| Crystal | Space group | System | Theory | Remark | Result | observed |
|---|---|---|---|---|---|---|
| MgO | Fm-3m | (110) surface, 10.4 Å film | RPBE+D3 | - | theoretical band gap 2.11 eV | bulk MgO (Fm-3m): band gap 7.8 eV (direct) |
| 3R-MoS2 | R3m | two-dimensional structure, 4L | PET-OMat-S+D3(BJ) (machine-learned potential) | - | cleavage energy 0.50 J/m2 | - |
| Al5PAs3Sb | P1 | neutral aluminum monovacancy (V_Al) (next to 1 As, 1 P and 2 Sb), 30-atom cell, μ_i = μ_i(pure element) | DFT-PBEsol | - | formation energy 2.71 eV | - |
| MnP-type NiSi | Pnma | arsenic incorporated on the silicon sublattice (As_Si), 1-in-16 replacement | DFT (LDA) | doubtful: it includes the strain energy of another functional's geometry | substitution energy 0.80 eV | - |
| MnS | R-3m | - | DFT-PBEsol | - | largest spin moment on one atom 3.968 μB | MnS (α, Fm-3m): ordered moment 5 μB (for Mn, 4.2 K) |
| Heusler TiAlRu2(110) slab | - | 8.5 Å slab | DFT-PBEsol | - | mean distance to the nearest neighbour 2.532 Å; distance between the film's outermost nuclei 6.452 Å; shortest distance between two atoms 2.512 Å | - |
| L12 Fe3Ni | - | - | WC | - | density of states within about 0.2 eV of the Fermi level 1.340 states/eV per atom; spin polarisation near the Fermi level -37.48 %; largest spin moment on one atom 2.430 μB | - |
| Pd5PtGa2 | I4/mmm | - | MACE-MPA-0 (machine-learned potential) | - | volume 15.3 Å³/atom | - |
| 2H-ScCuO2 | P6_3/mmc | - | DFT-PBE | - | lattice constant a 3.249 Å; lattice constant c 11.46 Å | a = 3.217, c = 11.405 Å (200 K, diffraction) |
| ordered SnS0.5Se0.5 | R-3m | chlorine incorporated on the selenium sublattice (Cl_Se), x_Cl = 14.3% | DFT-PBE | - | theoretical gap between filled and empty levels 0.000 eV | - |
| InCu3O2(0001) slab | R-3m | 13.0 Å slab | DFT-PBEsol | - | ionization potential 4.36 eV | - |
| W2B | I4/mcm | - | DFT-PBE | - | density of states within about 0.4 eV of the Fermi level 0.538 states/eV per atom | - |
| ZrSe3 | P2_1/m | two-dimensional structure, number of layers: 1 | PBE+D3(BJ) | - | formation energy -1.02 eV/atom | - |
| ordered ZnS0.5Se0.5 | R3m | indium incorporated on the zinc sublattice (In_Zn) (next to 3 S and 1 Se), 1-in-14 replacement | DFT-PBEsol | doubtful | net spin moment of the cell 0.924 μB | - |
| TiVGe4 | F222 | (110) surface, 4.3 Å film | DFT (LDA) | - | density of states within about 0.2 eV of the Fermi level 0.537 states/eV per atom | - |
| orthorhombic ZnSb(001) slab | - | 8.1 Å slab | r²SCAN+SOC | doubtful: it includes the strain energy of another functional's geometry | surface energy 0.35 J/m2 | - |
| HfWS2Se2 | P3m1 | neutral selenium monovacancy (V_Se) (next to 3 Hf), 24-atom simulation cell | rev-vdW-DF2 | - | density of states within about 0.4 eV of the Fermi level 0.242 states/eV per atom | - |
| FeCoAs2 | Pmn2_1 | - | DFT-PBE | doubtful: it includes the strain energy of another functional's geometry | formation energy -0.15 eV/atom | - |
| ordered Ge0.5Si2.5N4 | R-3m | gallium incorporated on the silicon sublattice (Ga_Si) (6-fold site), 1-in-10 replacement | DFT-PBE | - | theoretical widest gap near the Fermi level 1.906 eV; theoretical gap between filled and empty levels 0.000 eV | - |
| MoMn(010) slab | Cmmm | 8.5 Å slab | DFT-PBEsol | - | surface energy 2.88 J/m2 | - |
| CdCl2-type NiI2 | R-3m | sheet, 1 layer | DFT-PBEsol | not the ground state | largest spin moment on one atom 1.257 μB | - |
| ScGa2Al3N6 | Cm | - | DFT-PBE | doubtful: it includes the strain energy of another functional's geometry | formation energy -0.99 eV/atom | - |
| BaLaAl2Si2 | P6/mmm | neutral Ba-on-La antisite, 36-atom cell | DFT-PBEsol | - | mean outward shift of the defect site's first shell of neighbours 0.073 Å; largest shift of a host atom 0.093 Å | - |
| LuTaO4(001) slab | P2/c | 7.9 Å slab | DFT-PBEsol | doubtful: it includes the strain energy of another functional's geometry | surface energy 1.54 J/m2 | - |
| skutterudite LaRu4P12 | - | neutral interstitial xenon atom (Xe_i), 34-atom simulation cell | DFT (r2SCAN) | - | density of states within about 0.4 eV of the Fermi level 0.125 states/eV per atom | - |
| GeSi2C2Sn | Cm | - | DFT (r2SCAN) | - | density of states within about 0.2 eV of the Fermi level 0.086 states/eV per atom | - |
| AlInGa4As6 | Cm | - | PBEsol+D3(BJ) | doubtful: it includes the strain energy of another functional's geometry | formation energy -0.25 eV/atom | - |
| Au3Mg2 | P-3m1 | neutral Au-on-Mg antisite, 30-atom cell, Mg-rich | DFT (r2SCAN) | - | formation energy 1.66 eV | - |
| ZnCr2O4 | I4_1/amd | neutral chromium monovacancy (V_Cr), 28-atom simulation cell | DFT (r2SCAN) | - | net spin moment of the cell 2.002 μB; largest spin moment on one atom 2.843 μB | - |
| HfNbAlC | P-3m1 | boron incorporated on the carbon sublattice (B_C) (next to 6 Nb), 1-in-8 replacement | DFT-PBE | - | density of states within about 0.4 eV of the Fermi level 0.349 states/eV per atom | - |
| In3Al2P4Sb(010) slab | Cm | 8.2 Å slab | DFT-PBEsol | - | surface energy 0.65 J/m2 | - |
| AlGa2Nb3N8 | Pm | - | rev-vdW-DF2 | - | electron effective mass 1.02 m_e | - |